Calculated properties

GGA-PBE run on YSc6InN8 (space group C2/m), +2.4% uniaxial strain along [001] finished: harmonic mean of the directional hole effective masses = 0.400 m_0, ΔE vs. the undeformed cell = 5.399 meV atom⁻¹, uniaxial tensile stress (negative in compression) = 5.826 GPa
HSEsol run on WTiO5 (space group Pm), cell parameters taken from HfWO5 finished: calculated smallest valence-to-conduction band gap at the same k-point = 2.439 eV
GGA-PBEsol run on CoMnAs (space group P4/nmm), +1% equibiaxial strain in (001) finished: magnetization M = 1.05 μ_B/atom
PBE+D3 run on CdBr2, sheet finished: ionization potential = 7.39 eV
GGA-PBE run on PbAs2Ta2O9 (space group I4/mmm) finished: E_f = -1.86 eV/atom
GGA-PBE run on ordered HgS0.25Se0.25Te0.5 (space group Pmm2) (remark: doubtful) finished: density of states within about 0.2 eV of the Fermi energy = 0.482 states/eV per atom
PET-OMAD-S+D3(BJ) (machine-learned potential) run on Y2ScInN4 (space group Cm) finished: mean atomic volume = 12.8 Å^3/atom
GGA-PBE run on ferroelectric TaLiO3, +1.2% equibiaxial strain in (0001) finished: unit-cell parameter a = 5.256 angstrom, c-axis length = 13.83 angstrom, mass per unit volume = 7.104 g cm⁻³, average nearest-neighbor distance = 1.967 angstrom, minimum first-shell coordination distance d_min of Li = 2.103 angstrom, maximum first-shell Li–neighbour separation r_max = 2.326 angstrom [lab value: unstrained TaLiO3 (R3c): a = 5.153, c = 13.767 Å (powder XRD); unstrained TaLiO3 (trigonal (3m), R3c): density = 7.46 g/cm³ (single crystal)]
MACE-MPA-0 (machine-learned potential) run on CuInSnO4 (space group Pmc21), at 2.5 GPa finished: mean atomic volume = 12.1 Å^3/atom
GGA-PBE run on CoCr3S4Br4, two-dimensional structure, uniaxial strain ε_xx = -1.2%, x ∥ shortest lattice vector finished: maximum local spin moment = 2.838 μ_B, ΔE vs. the undeformed cell = 1.373 meV atom⁻¹, uniaxial stress (tension positive) = -1.359 N/m
GGA-PBEsol run on HfMoCN (space group P3m1), -1.5% biaxial strain in the (0001) plane finished: unit-cell parameter a = 2.951 angstrom, c-axis length = 5.557 angstrom, mass per unit volume = 11.90 g cm⁻³, average nearest-neighbor distance = 2.167 angstrom, minimum first-shell coordination distance d_min of Mo = 2.129 angstrom, maximum first-shell Mo–neighbour separation r_max = 2.162 angstrom
DFT-LDA run on TiMg (space group P4/mmm) (remark: doubtful) finished: E_f = 0.24 eV/atom
PBEsol+D3 run on ordered In0.75Ga0.25Se0.75S0.25 (space group P3m1), (0001)-plane biaxial strain: +2.4%, cell clamped out of plane (remark: doubtful: the gap is so narrow that the bands may be crossed or inverted) finished: calculated electronic band gap = 0.05 eV
DFT-LDA run on ordered TiNiGe0.5Si0.5 (space group P2_1/m), +0.5% equibiaxial strain in (010) finished: calculated electronic band gap = 0.00 eV
Tersoff (force field) run on wurtzite GaAs (space group P6_3mc), (0001)-plane biaxial strain: +2.4%, cell clamped out of plane finished: ΔE vs. the undeformed cell = 13.20 meV atom⁻¹, ⟨σ_∥⟩ (tension positive) = 3.704 GPa
GGA-PBE run on Hf3Sn4GeN8 (space group Pm), +1% equibiaxial strain in (100) finished: harmonic mean of the directional hole effective masses = 0.624 m_0
GGA-PBEsol run on PtIr (space group Pm-3m) finished: mean atomic volume = 14.9 Å^3/atom
GGA-PBE run on monoclinic HfO2 (space group P2_1/c), -0.5% equibiaxial strain in (100) finished: harmonic mean of the directional hole effective masses = 2.381 m_0, ΔE vs. the undeformed cell = 0.836 meV atom⁻¹, ⟨σ_∥⟩ (tension positive) = -2.070 GPa
GGA-PBEsol run on Cu3TaTe3Se (space group R3m), +2.4% biaxial strain in the (10-10) plane, other dimensions held finished: average nearest-neighbor distance = 2.504 angstrom, minimum first-shell coordination distance d_min of Cu = 2.438 angstrom, maximum first-shell Cu–neighbour separation r_max = 2.992 angstrom
GGA-PBE run on SnTiO4 (space group Pnc2), -1.6% uniaxial deformation along [010] finished: static ε_r = 22.4
PET-MAD-S 1.6 (machine-learned potential) run on TaTi2C2Si (space group P6_3mc) finished: G_H = 103.7 GPa, modulus of elasticity (Hill average) = 262.1 GPa, elastic stiffness c11 = 295.5 GPa, elastic stiffness c12 = 117.9 GPa, elastic stiffness c13 = 139.3 GPa, elastic stiffness c33 = 283.4 GPa
GGA-PBEsol run on AlRu2Ti (space group P4/mmm), +1% uniaxial deformation along [001] (remark: without LO-TO splitting) finished: top zone-centre optical mode = 355 cm^-1
GGA-PBEsol run on Ta2WMoP4 (space group Pmm2), -0.5% uniaxial strain along [100] finished: density of states within about 0.2 eV of the Fermi energy = 0.427 states/eV per atom, ΔE vs. the undeformed cell = 0.289 meV atom⁻¹, uniaxial tensile stress (negative in compression) = -1.229 GPa
DFT-LDA run on L21 Co2ZnGe (remark: without LO-TO splitting) finished: top zone-centre optical mode = 257 cm^-1
DFT-LDA run on BiAsS3, two-dimensional structure finished: electron affinity (EA) = 5.49 eV
GGA-PBEsol run on Al2O2Se (space group I4/mmm) finished: E_f = -1.89 eV/atom
GGA-PBE run on ordered Ge0.5Sn0.5HfC (space group P3m1) finished: E_f = 0.13 eV/atom
PET-OMat-S (machine-learned potential) run on CaCO3 (space group Pnma), -1% equibiaxial strain in (010) finished: ΔE vs. the undeformed cell = 0.726 meV atom⁻¹, ⟨σ_∥⟩ (tension positive) = -0.931 GPa
GGA-PBE run on w-AlN, [0001]–[1-100] shear strain: +2.4% finished: static ε_r = 8.7 [lab value: unstrained AlN (P63mc): static permittivity = 8.8 (298 K)]
r²SCAN run on Ni2PtFe (space group Pmmm), +1.6% equibiaxial strain in (001) finished: magnetization M = 1.24 μ_B/atom
GGA-PBE run on PbO, two-dimensional structure, under an in-plane biaxial strain of +3% finished: calculated smallest valence-to-conduction band gap at the same k-point = 2.168 eV
LDA+U run on CdMnTi2O6 (space group R3) finished: maximum local spin moment = 4.566 μ_B